compound & symmetry & system & theory & remark & result & measured \\
\hline
WC-type molybdenum mononitride & - & -1% axial strain in the [1-100] direction & PET-MAD-S 1.6 (machine-learned potential) & - & ΔE vs. the undeformed cell 0.971 meV/atom; uniaxial stress (tension positive) -3.186 GPa & - \\
orthorhombic Ge1 Hf1 O8 Si2 & Imm2 & +2% (001) biaxial strain & GLLB-SC & - & effective mass of electrons 0.41 m₀ & - \\
Re3VS5Se3 & P3m1 & - & PBE+D3(BJ) & - & heat of formation -0.45 eV atom⁻¹ & - \\
CdCuF4 & P4/mmm & - & GGA-PBE & not the ground state & highest spin moment of any atom 0.881 μB & - \\
Ca2TiNbO6 & P4/mmm & - & r²SCAN & - & electronic density of states near the Fermi level (within about 0.2 eV) 0.201 states/eV per atom & - \\
orthorhombic Pt1 Si1 Ti1 & Pnma & using the ZrPtSi cell parameters & GGA-PBE & - & average nearest-neighbour interatomic distance 2.569 Å; ⟨d⟩ from the Ti site to its 15 NNs 3.066 Å & - \\
orthorhombic MgSiN2 & Pna21 & - & HSE06@PBE & - & calculated smallest direct gap 5.947 eV & MgSiN2 (Pna21): smallest direct gap 6.35 eV (film, optical transmittance) \\
Zn3S2Se & P3m1 & P3m1 order with 33% unlike pairs & Stillinger-Weber (force field) & - & volume 20.9 A^3/atom & - \\